[vdW-DF-cx] GeSb3Se6 (space group R3): total magnetic moment per atom = 0.00 μB per atom
[r2SCAN meta-GGA] Zr₉Cr₄Fe (space group P6₃/mmc, #194): total magnetic moment per atom = 0.33 μB per atom
[DFT (PBEsol)] ZrCu₄Ag (space group F-43m, #216): electron-phonon-coupling-weighted log-average phonon energy = 16.5 meV, λL (clean limit) = 59 nm, coherence length ξ of the defect-free superconductor = 315 nm, superconducting gap anisotropy on the Fermi surface = 41 %, electron–phonon coupling constant times mean square phonon energy = 161 meV²
[r²SCAN+U, with HSE06's ε∞] lanthanum chromium borate (space group R32, #155): total (electronic + ionic) dielectric constant = 13.4
[r2SCAN meta-GGA] MgCdSi₂As₄ (space group I-4, #82): crystal density = 4.33 g/cm3, energy above the lowest-energy combination of other phases = -2 meV/atom
[r²SCAN+U] M'-lutetium orthotantalate (space group P2/c, #13): volume = 11.9 Å³ per atom; vs observed: volume = 11.92 Å³/atom (diffraction)
[r²SCAN+rVV10] Sc₄SbTe₄ (space group C2/m, #12), (201) surface plane: γ_surf = 0.58 J m-2
[perturbation theory (r²SCAN)] Ag2BeGeSe4 (space group I-4): ε_inf specified in the AMSET settings = 8.0
[r2SCAN meta-GGA] Ti₇TaC₈ (space group Fm-3m, #225): incompressibility = 274 GPa
[r2SCAN meta-GGA] NbMnGe (space group P-62m), (11-21) surface: γ_surf = 1.82 J m-2
[r2SCAN meta-GGA] Gd3GaS6 (space group Cmc21) (remark: the magnetic order is undecided): total magnetic moment per atom = 0.00 μB per atom
[HSE06, on the structure from r²SCAN+U] CrTiSbO6 (space group P-421m): clamped-ion dielectric permittivity ε(∞) = 4.86
[r2SCAN meta-GGA] SrGa2O4 (space group Pnma): computed band-gap energy = 3.65 eV; vs observed: SrGa2O4 (phase not stated): optical gap = 4.7 eV (optical absorption)
[Boltzmann equation in r²SCAN] ordoñezite (zinc antimonate): coherence fraction κC/(κP + κC) at 300 K from r2SCAN BTE calculations = 1.85 %, κph anisotropy ratio (max/min, 300 K, r2SCAN-BTE) = 1.05, minimum over directions of the lattice thermal conductivity κl at 300 K from r2SCAN Boltzmann transport = 18.99 W m-1 K-1, mean fractional phonon linewidth ⟨Γ/ω⟩ at T = 300 K from r²SCAN = 1.0 %, orientationally averaged κ_lat at 300 K from r2SCAN = 19.28 W m-1 K-1
[r2SCAN meta-GGA] Rb₂LiTbCl₆ (space group Fm-3m, #225), (110) surface plane: γ_surf = 0.21 J m-2
[r2SCAN meta-GGA] YZr3N4 (space group Pm-3m): incompressibility = 238 GPa
[r2SCAN meta-GGA] PrPd2O4 (space group I41/a): crystal density = 7.78 g/cm3, energy above the lowest-energy combination of other phases = -37 meV/atom, DOS at EF = 0.55 per eV per atom
[r2SCAN meta-GGA] RbCaSb (space group P4/nmm): largest eigenvalue of κ_lat (r2SCAN, phonon BTE, T = 300 K) = 1.69 W m-1 K-1
[HSEsol] YAgTe2 (space group P-421m): volume = 28.7 Å³ per atom
[r2SCAN meta-GGA] Y₆RuO₁₂ (space group R-3, #148): Λ at κ_cum/κL = 0.5 (r2SCAN phonon BTE, 300 K) = 27.9 nm, relative weight of four-phonon processes in the scattering of heat-conducting phonons at 300 K (r2SCAN Boltzmann transport) = 11.0 %
[r2SCAN meta-GGA] YCrB₄ (space group Pbam, #55): volume = 9.8 Å³ per atom; vs observed: volume = 9.87 Å³/atom (diffraction)
[MPB, on r²SCAN with the gap of HSE06] ScInTe₃ (space group Cmc2₁, #36) (remark: the shortest wavelength that was tried): short-wavelength limit of anomalous group-velocity dispersion in a waveguide = 1064 nm
[Boltzmann equation in PET-MAD, on a structure that the potential relaxed and DFT didn't] SrCu2O4 (space group I41/a), temperature: 300: average lattice thermal conductivity at 300 K from the Boltzmann transport equation with a machine-learned potential = 12.46 W m-1 K-1, κph at 300 K along the most thermally conductive direction, from the BTE using a machine learning potential (MLP) = 12.47 W m-1 K-1, min. principal κL (300 K, BTE, MLIP) = 12.43 W m-1 K-1, κL anisotropy (max/min) at 300 K from the phonon BTE with an ML potential = 1.00, directionally averaged lattice thermal conductivity κL of the isotopically pure crystal at 300 K from the phonon BTE with an ML potential = 12.54 W m-1 K-1, average phonon linewidth-to-frequency ratio at 300 K from the Boltzmann transport equation with a machine-learned interatomic potential = 1.39 %
[GLLB-SC] SrP₆N₁₂H₄ (space group Fmm2, #42): computed minimum direct gap minus fundamental gap from GLLB-SC = 0.19 eV